At the HSE06 level, a (0 0 1)-oriented surface of orthorhombic InS in Pnnm (7.9-Å-thick slab) shows an electron affinity of 3.90 eV.

According to revPBE+D3(BJ), the (11-20) surface of wurtzite InN in P63mc (7.1 Å film) has an ionization potential of 5.26 eV.

According to r²SCAN+rVV10, a neutral Mo vacancy (VMo) in MoWSTe3 in P3m1 (24-atom cell, chemical potentials of the pure elements) (remark: doubtful: it includes the strain energy of another functional's geometry) has a defect formation energy of 3.15 eV.

According to PBE, VNbN2 in P-6 has a density of states within about 0.4 eV of the Fermi level of 0.237 states/eV per atom.

As measured, GeO2 (P3221) has a formation enthalpy of -551 kJ/mol (hexagonal, 298 K). At the SevenNet-0 (machine-learned potential) level, alpha-quartz GeO2 in P3221 shows an energy of formation of -1.67 eV per atom.

At the PBEsol level, a (11-20)-oriented surface of In5P3Sb2 in R3m (4.3-Å-thick slab) shows a theoretical band gap of 1.43 eV.

According to r2SCAN, an atomically thin sheet of AlBN2 has an ionization potential of 5.53 eV.

According to optB88-vdW, ZrHf2CN2 in I4mm has a density of states within about 0.4 eV of the Fermi level of 0.248 states/eV per atom.

At the PBEsol level, a (11-20)-oriented surface of Ga2CuAgO4 in P-6m2 (4.5-Å-thick slab) shows a surface energy of 1.12 J/m².

At the HSE06 level, a (11-20)-oriented surface of InAlSbBi in R3m (9.2-Å-thick slab) shows an ionization potential of 4.79 eV.

According to PBEsol, a (0 1 0)-oriented surface of GaInS3 in Cm (7.7-Å-thick slab) (remark: doubtful: it includes the strain energy of another functional's geometry) has a surface energy of 0.32 J/m².

At the PBEsol level, In at a substitutional site (InGe) (site 1 of 2) in 4H-Ge (1 in every 32 substituted) shows a lattice constant a of 4.025 Å, a lattice constant c of 13.25 Å, a mean distance from the doped site to its 4 nearest neighbours of 2.555 Å and a change in volume per atom of 1.055 %.

At the PW91 level, a neutral Pb-on-Ti antisite in tetragonal PbTiO3 in P4mm (30-atom cell) shows a theoretical widest gap near the Fermi level of 1.860 eV and a theoretical gap between filled and empty levels of 1.860 eV.

According to PBE, a neutral Ta antisite on the Zr site (TaZr) in TaZrC2 in P4/mmm (32-atom cell, chemical potentials of the pure elements) has a defect formation energy of 0.49 eV.

According to r2SCAN, the (10-11) surface of ilmenite-type NaNbO3 in R-3 (17.9 Å film) has an ionization potential of 6.84 eV.

At the PBEsol level, RuNi in P4/mmm shows a density of states within about 0.2 eV of the Fermi level of 1.304 states/eV per atom and a mean Fermi velocity of 3.898 10⁵ m/s.

At the r2SCAN level, a (001)-oriented slab of HfC (about 12 Å thick, with vanadium in place of the outermost hafnium) (remark: doubtful) shows a density of states within about 0.2 eV of the Fermi level of 0.267 states/eV per atom.

According to r2SCAN, Pt5PdFe2 in Fmmm has a theoretical band gap of 0.00 eV.

At the r2SCAN level, an atomically thin sheet of GaAlInSe2S shows an energy of mixing from InGa2Se2S and InAl2Se2S as such sheets of -13.00 meV/atom.

Experiment gives undoped PbS0.5Se0.5 (alloy, Fm-3m) a band gap of 0.33 eV (300 K). According to HSE06@PBE, a neutral S vacancy (VS) in Pb2SSe in R-3m (in-plane biaxial strain of +1.5%, (0001) orientation (pseudocubic {111}), 28-atom simulation cell) has a theoretical widest gap near the Fermi level of 0.481 eV and a theoretical gap between filled and empty levels of 0.481 eV.

At the PBE level, CsKTaCl6 in I-4m2 shows a theoretical band gap of 0.00 eV.

At the PBEsol level, a (10-10)-oriented surface of AlInCu2O4 in P-3m1 (8.0-Å-thick slab) shows a theoretical smallest direct gap of 0.967 eV.

According to SevenNet-0 (machine-learned potential), the neutral H interstitial (H_i) in TiSi3O8 in C2/m (36-atom cell, chemical potentials of the pure elements) has a defect formation energy of 0.29 eV.

At the r2SCAN level, a Sr substitutional on K (SrK) in bütschliite CaK2C2O6 (1 in every 8 substituted) shows a lattice constant a of 5.355 Å, a lattice constant c of 18.18 Å, a mean distance from the doped site to its 9 nearest neighbours of 2.717 Å and a change in volume per atom of -0.356 %.